NaCaBi (F4̄3m, #216)
functional: r2SCAN+rVV10
enthalpy of formation: -0.8 eV atom⁻¹

ThRu₂Si₂ (I4/mmm, #139)
functional: DFT-r2SCAN
enthalpy of formation: -1.0 eV atom⁻¹

Cs2FeAuCl6 (I4/mmm)
functional: r2SCAN+U+rVV10
enthalpy of formation: -1.4 eV atom⁻¹

Sn₃Ge₂Sb₂Te₈ (P3̄m1, #164)
functional: r2SCAN+rVV10
enthalpy of formation: -0.2 eV atom⁻¹

SrBiO₂Br (I4mm, #107)
functional: optB86b-vdW
enthalpy of formation: -2.0 eV atom⁻¹

LiCdIn₂P₃ (I4̄m2, #119)
functional: DFT-r2SCAN
enthalpy of formation: -0.4 eV atom⁻¹

Li2Ca (Fm-3m)
functional: DFT-r2SCAN
enthalpy of formation: 0.5 eV atom⁻¹
experiment: Li2Ca (P63/mmc): formation enthalpy = -8.701 kJ/mol (solution calorimetry in liquid Sn)

V₂O₂(OH)₃ (Cm, #8)
functional: DFT-r2SCAN
enthalpy of formation: -1.9 eV atom⁻¹